Computed values

- N2 Sc1 Ti2 (Immm): MACE-MPA-0 (machine-learned potential) E$_{form}$ -1.56 eV/atom
- 2H-stannic sulfide, -4.5% biaxial strain in the (0001) plane: PET-MAD-S 1.6+D3(BJ) (machine-learned potential) volume 21.5 Å3/atom
- Ag1 Co2 Ti3 (P4/mmm): PBEsol+DMFT theoretical energy gap 0.00 eV
- As1 O8 V2 Y1 (I-4m2): LDA CBM effective mass 1.36 mₑ
- dilithium metasilicate (Li$_2$SiO$_3$) (Cc): r²SCAN volume 9.8 Å3/atom; vs experimental value: Li2SiO3 (Cmc21): volume 9.84 Å³/atom (diffraction)
- C2 Nb2 Si1 W1 (P6$_3$/mmc): PBEsol+DMFT theoretical energy gap 0.00 eV
- As3 Ga2 In1 (P6$_3$mc): r²SCAN theoretical energy gap 0.30 eV
- Ba1 I1 S1 (C2/m): BEEF-vdW volume 38.7 Å3/atom
- zinc-blende tin monocarbide: PET-OMAD-S (machine-learned potential) K$_0$ 128 GPa
- Ge2 Si4 Ta1 Ti2 (C222): HSEsol theoretical energy gap 0.00 eV
- Al1 Mo1 Pt1 W1 (F-43m): MACE-MPA-0 (machine-learned potential) (remark: without LO-TO splitting) highest Γ-point phonon frequency 250 cm-1
- rutile iridium(IV) oxide, +1% uniaxial strain along [100]: WC D(E) averaged from about 0.2 eV below to about 0.2 eV above E$_F$ 0.485 states/eV per atom
- RbPtO6Cl (P312): r2SCAN+D3(BJ)-ATM E$_{form}$ -0.27 eV/atom
- Ba1 Si3 Zn1 (I-4m2): HSE theoretical energy gap 0.00 eV
- Ag1 Cl6 Cs2 Ir1 (P-3m1): r²SCAN theoretical energy gap 2.18 eV
- HfPdZn2 (F-43m): LDA lowest Γ-point phonon frequency excluding acoustic modes (imaginary reported as negative) 131.1 cm-1
- Ca1 Cd7 O8 (P3m1): GGA-PBEsol (remark: without LO-TO splitting) highest Γ-point phonon frequency 467 cm-1
- KBiSSe (R3m): GGA-PBEsol lowest Γ-point phonon frequency excluding acoustic modes (imaginary reported as negative) 70.72 cm-1, orientationally averaged electronic relative permittivity ε$_r$,∞ 8.558, mean κ$_{lat}$ (T = 300 K) 1.886 W m⁻¹ K⁻¹, lattice thermal conductivity perpendicular to the c axis at 300 K 2.214 W m⁻¹ K⁻¹, c-axis phonon thermal conductivity κ$_{ph}$ at T = 300 K 1.230 W m⁻¹ K⁻¹, direction-averaged lattice contribution to the thermal conductivity at 300 K with every element isotopically pure 1.892 W m⁻¹ K⁻¹
- Hg1 Mg1 Se4 Zn2 (P3m1): r²SCAN hole effective mass m$_h$* harmonically averaged over directions 0.316 mₑ
- Ti2Al5Ag (Amm2): PET-OMat-S (machine-learned potential) E$_{form}$ -0.30 eV/atom
- Ca2Ag3 (Immm): PET-OMat-S (machine-learned potential) E$_{form}$ -0.31 eV/atom
- Al1 Cd1 Rh2 (Fm-3m): r²SCAN theoretical density 9.705 g cm⁻³, mean nearest-neighbour (NN) spacing 2.677 Å, unit-cell parameter a 6.182 Å, mean distance d$_{avg}$ of the 8 nearest atoms from the Al site 2.677 Å
- As1 B2 Sb1 (P-4m2), -1.5% uniaxial strain along [001]: PBEsol+D3 volume 15.7 Å3/atom
- hexagonal chromium disilicide, -1.5% biaxial strain in the (0001) plane: HSE theoretical energy gap 1.44 eV; vs experimental value: unstrained CrSi2 (P6222): band gap 0.35 eV